First-principles data

compound & symmetry & system & theory & remark & result & lab value \\
\hline
C3 Ge1 Si1 Sn5 & Cm, no. 8 & - & PET-MAD-S 1.6 (machine-learned potential) & - & polycrystalline shear modulus in the Voigt-Reuss-Hill approximation 48.13 GPa; Hill-averaged Young's modulus 122.1 GPa; maximum zone-centre vibrational frequency of the computational cell 588.5 1/cm; ΔH$_{mix}$ relative to Sn$_{5}$GeSi$_{4}$ (Imm2) and Sn$_{5}$GeC$_{4}$ (Imm2) 82.91 meV per atom; polycrystalline Poisson's ratio ν (Hill average) 0.269; Vickers hardness predicted by an empirical model 7.267 GPa & - \\
O3 Sn1 Ti1 & P2$_{1}$/m, no. 11 & - & mBJ & - & directionally averaged hole effective mass (harmonic mean) 1.170 m_0 & - \\
RuCuAl2 & R3m & on the lattice of AgCuAl2 & r²SCAN & - & mean nearest-neighbour (NN) spacing 2.627 Å; mean distance d$_{avg}$ of the 12 nearest atoms from the Ru site 2.721 Å & - \\
Ge1 Pd4 Si1 & Imma, no. 74 & - & LDA & doubtful: it includes the strain energy of another functional's geometry & enthalpy of formation -0.6 eV atom⁻¹ & - \\
Al3 Hf2 Ir1 & R-3m, no. 166 & - & GGA-PBEsol & - & min. optical phonon freq. at Γ (imag. as negative) 89.77 1/cm; phonon-limited in-plane resistivity ρ$_{ab}$ at 300 K 33.50 uOhm cm; phonon-induced electrical resistivity in the c direction at 300 K 20.50 uOhm cm; electron-phonon mass enhancement parameter λ 0.367; 300 K electron mean free path 5.945 nm & - \\
ScOBr & Imma & - & MACE-MPA-0+D3(BJ) (machine-learned potential) & - & volume per atom 20 Å3/atom & ScOBr (Pmmn): volume 20.36 Å³/atom (293 K, diffraction) \\
Hf2 N2 Se1 & Immm, no. 71 & at the lattice parameters of Hf$_{2}$N$_{2}$S & DSH & - & calculated E$_{gap}$ 3.1 eV & - \\
FeBe3 & P4/mmm & +1.6% uniaxial strain along [110] & MACE-MPA-0 (machine-learned potential) & not the ground state & volume per atom 8 Å3/atom & - \\
As4 Cd1 Ge2 Mg1 & I-4, no. 82 & -1% uniaxial deformation along [100] & r²SCAN & - & min. optical phonon freq. at Γ (imag. as negative) 58.53 1/cm & - \\
Ca1 N1 O2 Sb1 & Ima2, no. 46 & - & revPBE0 & - & calculated E$_{gap}$ 2.2 eV & - \\
I1 La1 O4 Y2 & P4/mmm, no. 123 & - & LDA & - & volume per atom 18 Å3/atom & - \\
B2 PdCu & Pm-3m & - & r²SCAN+rVV10 & - & calculated E$_{gap}$ 0.0 eV & band gap 0 eV (metallic, no gap) \\
L12 TaCo$_{3}$ & - & - & HSE & - & density of states within about 0.4 eV of the Fermi energy 0.387 states/eV per atom & - \\
Na1 Te1 & P6$_{3}$/mmc, no. 194 & - & r²SCAN & - & theoretical density 3.901 g/cc; mean nearest-neighbour (NN) spacing 3.040 Å; a-axis length 5.008 Å; length of lattice vector c 11.81 Å; mean first-shell distance at the Te site 2.833 Å & - \\
cubic perovskite SrFeO3 & Pm-3m & - & r²SCAN+SOC & - & density of states within about 0.2 eV of the Fermi energy 0.170 states/eV per atom; maximum local spin moment 3.341 Bohr magnetons; magnitude of the largest atomic orbital magnetic moment 0.015 Bohr magnetons & ordered moment 2.7 μB (perovskite, for Fe, 77 K, helical spin structure) \\
CsRbLi2I4 & Imm2 & -2% biaxial strain in the (100) plane & rSCAN & - & elastic strain energy 2.470 meV per atom; mean biaxial stress (tension positive) -0.473 GPa & - \\
Ga3 In5 Sb8 & R3m, no. 160 & - & PET-OMAD-S (machine-learned potential) & - & polycrystalline shear modulus in the Voigt-Reuss-Hill approximation 22.30 GPa; Hill-averaged Young's modulus 57.22 GPa; c$_{11}$ 77.60 GPa; c$_{12}$ 28.30 GPa; c$_{13}$ 25.38 GPa; c$_{33}$ 82.37 GPa & - \\
Ga2 Mg1 Sr1 Zn1 & I-4m2, no. 119 & +1.5% (110) biaxial strain, out-of-plane dimension fixed & HISS & - & density of states within about 0.2 eV of the Fermi energy 0.397 states/eV per atom; elastic strain energy 3.763 meV per atom; mean biaxial stress (tension positive) 1.655 GPa & - \\
D022 VNi$_{3}$ & - & +0.8% uniaxial deformation along [001] & r²SCAN & without LO-TO splitting & ω$_{max}$(Γ) 280 1/cm & - \\
TaCrSiC3 & P3m1 & - & TM & - & calculated E$_{gap}$ 0.0 eV & - \\
Cu1 P1 Pd1 & F-43m, no. 216 & - & GGA-PBEsol & - & c$_{44}$ 48.13 GPa; direction-averaged Drude plasma frequency 7.507 eV; product of resistivity and electron mean free path, averaged over directions 6.912 10⁻¹⁶ Ω m²; polycrystalline Poisson's ratio ν (Hill average) 0.370; aggregate compressional wave velocity V$_{P}$ 5.302 km s⁻¹; transverse elastic wave velocity in the polycrystal 2.409 km s⁻¹ & - \\
Cu2 Ta1 W1 & Pm, no. 6 & - & GGA-PBEsol & - & bulk modulus 217 GPa & - \\
Hg1 La1 Mg2 P3 & P6$_{3}$/mmc, no. 194 & - & r²SCAN & - & calculated E$_{gap}$ 0.0 eV & - \\
Ni4 Sc1 Sr2 Y1 Zn2 & C222, no. 21 & at the lattice parameters of Sr$_{2}$YScPt$_{4}$Zn$_{2}$ & PET-OMat-S (machine-learned potential) & without LO-TO splitting & ω$_{max}$(Γ) 184 1/cm & - \\